DFT results

## LiCuZr₄S₈ (space group F4̄3m, #216)
PBE results
formation energy: -1.48 eV/atom

## Ba₂LaNbO₆ (space group Amm2, #38), pressure: 7.5 GPa
PBEsol results
volume: 15.9 Å³/atom
experiment: Ba2LaNbO6 (C2/m) at ambient pressure: volume = 16.10 Å³/atom (diffraction)

## orthorhombic SrSnO₃ (space group Pnma, #62)
revPBE+D3(BJ) results
hole mass (harmonic mean over directions): 2.172 m_e

## Ta2Nb2MoC5 (space group R-3m)
r2SCAN results
density of states within about 0.2 eV of the Fermi level: 0.384 states/eV per atom

## MnZn3 (space group P4/mmm), +1.6% biaxial strain in the (001) plane
LDA results
density of states within about 0.4 eV of the Fermi level: 0.384 states/eV per atom
largest spin moment on one atom: 2.984 μB
energy relative to the unstrained cell: 2.879 meV/atom
mean in-plane stress, positive in tension: 2.162 GPa
experiment: unstrained MnZn3 (α): ordered moment = 2.5 μB (for Mn, neutron diffraction)

## CaCd2Sb2 (space group P-3m1)
r2SCAN results
lowest optical phonon at the zone centre (negative if imaginary): 46.87 cm⁻¹

## ZrSiC₂ (space group P3m1, #156), P3m1 ordering, 38% unlike pairs
PBEsol results
volume: 13.2 Å³/atom

## ordered Hg₀.₅Cd₀.₅Se (space group P3m1, #156)
PBEsol results
density: 6.858 g/cm³
mean distance to the nearest neighbour: 2.642 Å
lattice constant a: 4.322 Å
lattice constant c: 7.049 Å
mean distance from the Hg site to its 4 nearest neighbours: 2.653 Å

## Au₃Cu₃Sn₂ (space group P6̄m2, #187), (0001) biaxial strain, ε = +1%
PBE results
density of states within about 0.2 eV of the Fermi level: 0.283 states/eV per atom
mean in-plane stress, positive in tension: 0.666 GPa

## V₃BiO₄F₆ (space group I4/mmm, #139)
PBE+U results
calculated gap between filled and empty bands at the mesh's k-points, which can be wider than the band gap (0 if under 0.1 eV): 1.31 eV

## cubic SrTiO₃, relaxed from Pmmm
PBEsol results
bulk modulus: 185 GPa
experiment: bulk modulus = 179 GPa

## rutile VO₂
PBE results
elastic Debye temperature: 777.6 K
experiment: VO2 (semiconducting (low-temperature), P21/c): Debye temperature = 750 K (150 to 300 K, calorimetric, heat capacity)